Simulation summary

DFT-r2SCAN run on In2GaAl3Sb2As4 (Cm) finished: ΔH_f = -0.40 eV per atom
PET-MAD-S 1.6 (machine-learned potential) run on IrPt (R-3m) finished: ΔH_f = 0.08 eV per atom
MS2 run on VCrBr3Cl3, sheet (remark: doubtful: it includes the strain energy of another functional's geometry) finished: ΔH_f = -1.30 eV per atom
PET-OMAD-S (machine-learned potential) run on TaNbN2 (Pmm2) finished: ΔH_f = -1.36 eV per atom
PET-OMAD-S (machine-learned potential) run on Ta2NbSi6 (C222) finished: ΔH_f = -0.61 eV per atom
DFT-PBE run on In2GaAlN4 (P3m1) finished: ΔH_f = -0.29 eV per atom
DFT (LDA) run on RhCuAl4 (I422) (remark: doubtful: it includes the strain energy of another functional's geometry) finished: ΔH_f = -0.44 eV per atom
MACE-MPA-0 (machine-learned potential) run on LiMnS2 (R-3m) (remark: not the ground state) finished: ΔH_f = -0.87 eV per atom
PET-MAD-S 1.6 (machine-learned potential) run on TiTaGe2Si2 (F222) finished: ΔH_f = -0.40 eV per atom
DFT (LDA) run on Ga6PAs2Sb3 (Pm) finished: ΔH_f = -0.22 eV per atom
PET-OMat-S (machine-learned potential) run on InAl4P3As2 (R3m) finished: ΔH_f = -0.48 eV per atom
PW91 run on HfGeSi4N8 (Pm) (remark: doubtful: it includes the strain energy of another functional's geometry) finished: ΔH_f = -0.84 eV per atom
optB88-vdW run on Ta2NbMo4 (Fmm2) (remark: doubtful: it includes the strain energy of another functional's geometry) finished: ΔH_f = -0.07 eV per atom
DFT (LDA) run on GaAlP2 (P3m1) (remark: doubtful: it includes the strain energy of another functional's geometry) finished: ΔH_f = -0.51 eV per atom
DFT-r2SCAN run on Re2WMoO12 (P4mm) (remark: doubtful: it includes the strain energy of another functional's geometry) finished: ΔH_f = -1.91 eV per atom
DFT-PBE run on InAlPSb (Pm) (remark: doubtful: it includes the strain energy of another functional's geometry) finished: ΔH_f = -0.19 eV per atom
DFT (LDA) run on Hf3ZrN4 (Pm-3m) finished: ΔH_f = -2.19 eV per atom
DFT-PBE run on PbSnTe2 (P4/mmm) finished: ΔH_f = -0.34 eV per atom
PBE+D3 run on TlGaSeTe (R3m) (remark: doubtful: it includes the strain energy of another functional's geometry) finished: ΔH_f = -0.24 eV per atom
DFT-r2SCAN run on SrGaSiH (P3m1) finished: ΔH_f = -0.51 eV per atom
DFT (LDA) run on Ta2NbAsO10 (Amm2) finished: ΔH_f = -2.62 eV per atom
MACE-MPA-0+D3(BJ) (machine-learned potential) run on Zr3GeO8 (I-42m) finished: ΔH_f = -3.18 eV per atom
DFT-r2SCAN run on SnGeS2Se2 (Pm), sheet, 1 layer (remark: doubtful: it includes the strain energy of another functional's geometry) finished: ΔH_f = -0.29 eV per atom
DFT-PBE run on orthorhombic PtSi (Pnma) (remark: doubtful: it includes the strain energy of another functional's geometry) finished: ΔH_f = -0.66 eV per atom; vs expt.: formation enthalpy -120 kJ/mol (298.15 K)